Calculated properties

* ordered Rb₀.₅K₀.₅CO [Cmcm], +1.5% axial strain in the [010] direction: GGA-PBEsol calculated bandgap energy 2.23 eV
* tetramanganese nitride [Pm3̄m], uniaxial ε_[111] = +1.6%, ε_⊥ = 0: r²SCAN magnetic moment 2.83 μ_B/atom [experiment: Mn4N (Pm-3m): net moment 0.22 μB/atom (on a bulk sample)]
* BeMnO₂ [I4̄2d], at the lattice parameters of BeMgO₂: GGA-PBEsol bulk modulus K 201 GPa
* ScInAl2N4 [C2/m]: PET-OMat-S (machine-learned potential) (remark: without LO-TO splitting) highest-frequency Γ mode without LO–TO splitting 631 cm-1
* NaMnO2 [P-1]: GGA-PBEsol cell volume per atom 10.7 Å3/atom [experiment: NaMnO2 (C2/m): volume 10.70 Å³/atom (diffraction)]
* TiSn3S8 [P3m1], -1% uniaxial strain along [1-100]: rev-vdW-DF2 cell volume per atom 22.2 Å3/atom
* Cr₈Ni [I4/mmm]: GGA-PBEsol near-Fermi-level density of states (DOS, window half-width ≈ 0.2 eV) 1.230 states/eV per atom
* Sr8RuRhO12 [R-3]: MACE-MPA-0 (machine-learned potential) bulk modulus K 93 GPa
* Ta₆AgAu [Pm3̄]: EAM (force field) cell volume per atom 18.8 Å3/atom
* AlMo₅ [Cmmm]: r²SCAN near-Fermi-level density of states (DOS, window half-width ≈ 0.2 eV) 0.787 states/eV per atom
* CoPt₆Cu₅ [Immm]: PET-OMat-S (machine-learned potential) cell volume per atom 13.8 Å3/atom
* SrPtPb [P2₁3]: rSCAN near-Fermi-level density of states (DOS, window half-width ≈ 0.4 eV) 0.489 states/eV per atom
* Hf₂Ge₂TiO₁₀ [R3m]: GGA-PBEsol direction-averaged hole mass m_h (harmonic mean) 0.926 m₀
* GaAl₂N₃ [Amm2]: GGA-PBEsol direction-averaged hole mass m_h (harmonic mean) 0.487 m₀
* NbPt₃S₃Se₅ [P3m1]: rVV10 cell volume per atom 21.4 Å3/atom
* CdHgZn2Se4 [Pm]: evGW@r²SCAN calculated bandgap energy 1.45 eV
* hexagonal gadolinium sesquioxide, +1.8% shear deformation between [112̄0] and [11̄00]: PET-OMat-S (machine-learned potential) E(ε) − E(0) 0.597 meV/atom, shearing stress (τ) 0.764 GPa
* Cu₂Al₃ [P3̄m1], -0.8% biaxial strain parallel to (101̄0): EAM (force field) E(ε) − E(0) 0.127 meV/atom, mean biaxial stress (tension positive) -0.102 GPa
* AgNi₂IO₆ [R3], biaxially strained by +2% in the (0001) plane, cell otherwise fixed: HSE (remark: not the ground state) calculated bandgap energy 2.10 eV
* CsBrF₂ [R3̄m]: PET-MAD-S 1.6 (machine-learned potential) cell volume per atom 30.8 Å3/atom
* Sc₃HfN₄ [Cmmm], -2% axial strain in the [001] direction: r²SCAN cell volume per atom 11.3 Å3/atom
* FePt₈ [I4/mmm]: SOGGA calculated bandgap energy 0.00 eV
* Pd5AuAgIn5 [Cm], +1% biaxial strain in the (100) plane: r²SCAN length of lattice vector a 9.556 Å, lattice parameter b 5.701 Å, c 9.161 Å, volumetric mass density 9.390 g cm⁻³, mean nearest-neighbour distance 2.765 Å, shortest center-to-vertex distance in the Pd coordination polyhedron 2.744 Å
* PdCrTe₄ [P2/m]: vdW-DF-cx magnetic moment 0.44 μ_B/atom